Formula & Symmetry & System & expt. & Theory & Remark & Result \\
\hline
BaSrPd$_2$Ag & C2, no. 5 & - & - & HSE & - & volume per atom 26.2 Å³ per atom \\
VRuCo2 & P4/mmm & - & - & optB88-vdW & without LO-TO splitting & maximum zone-center phonon frequency (no LO-TO splitting) 234 cm-1 \\
B20 MnSi & P213 & - & volume = 11.82 Å³/atom (diffraction) & r²SCAN & - & volume per atom 11.8 Å³ per atom \\
CsIn$_2$ & Imma, no. 74 & - & - & HSE & - & lowest zone-center optical phonon frequency (negative if imaginary) 26.31 cm-1 \\
Pb3Ge5 & Amm2 & +0.75% biaxial strain in the (010) plane & - & GGA-PBEsol & without LO-TO splitting & maximum zone-center phonon frequency (no LO-TO splitting) 232 cm-1 \\
cubic MnZrF$_6$ & - & +1% biaxial strain in the (001) plane & - & GGA-PBEsol & without LO-TO splitting & maximum zone-center phonon frequency (no LO-TO splitting) 617 cm-1 \\
CoSnCl$_2$F$_4$ & P$\bar{1}$, no. 2 & - & - & GGA-PBEsol & - & longitudinal sound velocity v$_l$ (polycrystalline) 3.601 km/s; polycrystalline transverse sound velocity 2.168 km/s; θ$_D$^el 274.5 K \\
SrCa$_2$O$_3$ & Immm, no. 71 & - & - & LDA & - & calculated bandgap 2.86 eV \\
ScPtAg$_2$ & P4/mmm, no. 123 & at 10 GPa & - & PBEsol+SOC & - & electronic DOS in a window of about ±0.2 eV centered on the Fermi energy 0.658 states/eV per atom \\
Ca3MgAg2 & P4/mmm & - & - & HSE & - & volume per atom 28.1 Å³ per atom \\
Sr$_3$PCl$_3$ & Pm$\bar{3}$m, no. 221 & - & - & PET-OMat-S (machine-learned potential) & - & isotropic shear modulus μ (Hill approximation) 22.12 GPa; modulus of elasticity (Hill average) 54.58 GPa; stiffness matrix element C11 81.46 GPa; stiffness matrix element C12 10.50 GPa; stiffness matrix element C44 15.97 GPa; ν (Hill average) 0.234 \\
KRbNa$_2$ZrS$_3$Se & Cm, no. 8 & - & - & GGA-PBEsol & doubtful: the cell and its end members may not have kept one structure & mixing enthalpy with respect to P1 Rb$_2$Na$_2$ZrS$_3$Se and P1 K$_2$Na$_2$ZrS$_3$Se -1.387 meV per atom \\